{"compound": "Ru4AuAl5", "space_group": "P4/mmm, No. 123", "method": "PET-OMat-S (machine-learned potential)", "bulk modulus [GPa]": 175}
{"compound": "WNi8", "space_group": "I4/mmm, No. 139", "method": "MEAM (force field)", "bulk modulus [GPa]": 233}
{"compound": "Cu3Al2InSe6", "space_group": "C2, No. 5", "method": "rVV10", "bulk modulus [GPa]": 31}
{"compound": "Ga2Al2Te5Se", "space_group": "P1, No. 1", "method": "PET-OMat-S (machine-learned potential)", "bulk modulus [GPa]": 20}
{"compound": "NbVRu2", "space_group": "P4/mmm", "method": "GGA-PBEsol", "bulk modulus [GPa]": 262}
{"compound": "TiSn3S3Se5", "space_group": "Pm", "method": "PET-OMat-S+D3(BJ) (machine-learned potential)", "bulk modulus [GPa]": 34}
{"compound": "K2ThAu2Te4", "space_group": "C2/m, No. 12", "method": "PET-OMat-S (machine-learned potential)", "bulk modulus [GPa]": 16}
{"compound": "HgIn4P4S", "space_group": "R3m, No. 160", "method": "PET-MAD-S 1.6 (machine-learned potential)", "bulk modulus [GPa]": 63}
{"compound": "InAl3As4", "space_group": "Pmm2, No. 25", "method": "r²SCAN", "bulk modulus [GPa]": 71}
{"compound": "IrNi6Cu3Ag2", "space_group": "Immm", "method": "PET-OMat-S (machine-learned potential)", "bulk modulus [GPa]": 166}
{"compound": "NiAg2Al5", "space_group": "R3m", "method": "EAM (force field)", "bulk modulus [GPa]": 100}
{"compound": "rock salt calcium monotelluride", "space_group": "Fm-3m, No. 225", "method": "GGA-PBEsol", "bulk modulus [GPa]": 41, "measured": "bulk modulus = 42 GPa (powder)"}